First-principles data

PET-MAD-S 1.6 (machine-learned potential) gives Sn4Ge9Si3 (P3m1) an isotropic shear modulus μ (Hill approximation) of 31.20 GPa, an aggregate Young's modulus Y (VRH) of 79.23 GPa, a single-crystal elastic constant C11 of 98.11 GPa, a single-crystal elastic constant C12 of 37.12 GPa, a single-crystal elastic constant C13 of 30.69 GPa and a single-crystal elastic constant C33 of 124.8 GPa.
PBE predicts that PbIn2ZrO6 (R32) has a CBM effective mass of 0.91 m0.
PBEsol gives SnGeSeTe (Amm2, no. 38) ((001) in-plane biaxial strain of -2.25%, no out-of-plane cell relaxation) a strain energy Es of 14.37 meV per atom and a half-trace of the in-plane stress tensor (compression negative) of -4.027 GPa.
vdW-DF-cx predicts that VWS2Se2 (P3m1, no. 156) (remark: doubtful: it includes the strain energy of another functional's geometry) has an enthalpy of formation of -0.84 eV per atom.
PBE predicts that AlGaO3 (R3c, no. 161) (under biaxial strain of -3% in the (0001) plane) (remark: doubtful) has an εzz (z normal to the (0001) plane) of 1.850 %.
PBE predicts that Ru3TaTi2 (P4/mmm, no. 123) (remark: doubtful: it includes the strain energy of another functional's geometry) has an enthalpy of formation of -0.58 eV per atom.
LAK gives Ni4CoSi10 (R-3m, no. 166) a DOS near EF (about ±0.4 eV) of 0.194 states/eV per atom.
LAK gives rock-salt titanium(III) nitride ((110) in-plane biaxial strain of +2%, no out-of-plane cell relaxation) a DOS near EF (about ±0.2 eV) of 0.417 states/eV per atom and a mean carrier speed at the Fermi energy of 7.177 10⁵ m/s.
mBJ gives Al2PAs (P3m1) (+1.2% shear strain between [1-100] and [0001]) a hole effective mass (harmonic mean over directions) of 0.399 m0.
PET-OMAD-S (machine-learned potential) gives AlScYN3 (Cm, no. 8) (remark: without LO-TO splitting) an ω_max(Γ) of 671 1/cm.
BLYP predicts that CoRh2O4 (Fd-3m) (+2% biaxial strain in the (001) plane) has a net magnetic moment μ of 0.00 μ_B/atom.
PBE gives Ba2Li2PAs (Pmm2, no. 25) a softest optical mode frequency at q = 0 (negative if unstable) of 57.83 1/cm.
PBE+SOC gives CsF (caesium fluoride) (P6_3/mmc, no. 194) an incompressibility of 19 GPa. Measurements on CsF (Fm-3m) find a bulk modulus of 25 GPa (295 K, average of room-temperature measurements in Landolt-Börnstein).
PBE predicts that SnCa3O (Pm-3m, no. 221) (with the lattice vectors of Sr3SnO) has an average nearest-neighbor distance ⟨dNN⟩ of 2.804 Å and a mean distance d_avg of the 2 nearest atoms from the Ca site of 2.590 Å.
RPBE gives AlGa2ScO6 (Cm, no. 8) (remark: doubtful) a hole effective mass (harmonic mean over directions) of 3.480 m0.
vdW-DF-C09 predicts that 2H-SiGe (remark: without LO-TO splitting) has an ω_max(Γ) of 408 1/cm. In the lab, Si0.5Ge0.5 (diamond-type random alloy, Fd-3m) shows a highest zone-centre phonon of 490 cm⁻¹ (film, 300 K, Raman scattering).
AM05 predicts that Ta2HfV2C5 (Immm, no. 71) (under biaxial strain of +1.6% in the (010) plane) has a calculated electronic band gap of 0.00 eV.
MACE-MPA-0 (machine-learned potential) predicts that SnAu2Pd (F-43m, no. 216) has an enthalpy of formation of -0.19 eV per atom.
LDA predicts that TiCs4Se4 (P-43m, no. 215) has an incompressibility of 18 GPa.
PET-OMAD-S (machine-learned potential) gives TiHfSr3O7 (I4mm, no. 107) (under uniaxial strain of -2.4% in the [100] direction) a strain energy Es of 6.735 meV per atom and a σ_uniaxial (tensile > 0) of -6.313 GPa.
PBEsol predicts that TaNbO5 (Pm) (-2.25% uniaxial strain along [100], other dimensions held) has a calculated minimum direct band gap of 2.091 eV.
PBE predicts that zinc-blende BeSe (F-43m) has an average ε∞ of 6.011, a zero-frequency electronic refractive index (directional average) of 2.452 and an extraordinary minus ordinary refractive index of 0.000. Measurements on it find an electronic permittivity of 6.1.
RPBE+D4 gives 2H-aluminium nitride ([0001], [1-100] shear strain component = +1.2%) (remark: without LO-TO splitting) an ω_max(Γ) of 735 1/cm. Experiment gives AlN (F-43m) a highest zone-centre phonon of 646 cm⁻¹ (film, infrared spectroscopic ellipsometry).
PET-OMAD-S (machine-learned potential) gives AlWN (P4/nmm, no. 129) (remark: without LO-TO splitting) an ω_max(Γ) of 694 1/cm.
LDA predicts that TiW2HfSi4 (Pmm2, no. 25) (at p = 10 GPa) has a cell volume per atom of 14.1 Å^3/atom.
PBEsol gives beta-MnNi an incompressibility of 177 GPa.
PBEsol predicts that Hf2SrBaO6 (P4/mmm, no. 123) (under uniaxial strain of -2% in the [001] direction) has a mean lateral strain ε_lat of 0.372 %.
LDA predicts that Li3SbO4 (lithium orthoantimonate) (P-43m, no. 215) (remark: without LO-TO splitting) has an ω_max(Γ) of 759 1/cm.
PBEsol predicts that a sheet of SnBi2Te4 has an electron affinity χ of 4.39 eV.
PBE gives CaCuSe2 (P4/mmm) a mass per unit volume of 4.643 g cm⁻³, an average nearest-neighbor distance ⟨dNN⟩ of 2.608 Å, a cell parameter a of 4.866 Å, a c-axis length of 3.950 Å and a mean distance d_avg of the 2 nearest atoms from the Se site of 2.433 Å.
GW (G₀W₀@PBE) predicts that BeLiAs (P4/nmm, no. 129) (under biaxial strain of +1.5% in the (110) plane) has a calculated electronic band gap of 1.80 eV.
PBEsol gives Zn2MgO3 (P3m1, no. 156) a cell parameter a of 3.252 Å, a c-axis length of 15.47 Å, a mass per unit volume of 4.757 g cm⁻³, an average nearest-neighbor distance ⟨dNN⟩ of 1.970 Å, a min. Zn–1NN distance of 1.972 Å and a longest Zn bond length in the first coordination shell of 1.984 Å.